DFT results

r²SCAN predicts that LiMgPdSn [F-43m] has a lattice constant a of 6.460 Å. In experiments on it, a = 6.412 Å (powder X-ray diffraction).
r²SCAN-D4/SMD//B3LYP-D4 predicts that the aqueous oxidation of the Si-Si bond of Si(OH)3-SiH3 (a cluster model of silicon) by H2O2 with NH3 (3 further explicit waters, etchant at 1 mol/L, its parts already together, multistep oxidation) (remark: this method missed its lab check; the change with temperature is unreliable) has a log10 of the Eyring rate per bond in s⁻¹ (80 °C, 1 mol/L of preassociated etchant) of 5.1.
HSE06 on r²SCAN geometries gives an O atom (bonded to 1 In, 1 Ga and 1 Zn; 2.80 Å from the defect) at an O vacancy holding two H (charge 0; as two H on metals; the missing O was bonded to 2 In, 1 Ga and 1 Zn; nearest metals In at 2.1 Å, Zn at 2.2 Å, Ga at 2.3 Å, In at 2.6 Å and Zn at 3.0 Å) in amorphous-phase InGaZnO₄ (remark: such values missed their lab check; a learned potential made the glass) a quadrupole coupling C_Q of ¹⁷O of 5.02 MHz.
B2GP-PLYP-D3(BJ)//ωB97X-D3(BJ) gives F atom elimination from SnFI₂ upon gas-phase electron capture to leave the SnI₂⁻ anion (remark: not checked against measurements) a thermochemical threshold energy at 0 K of 1.22 eV.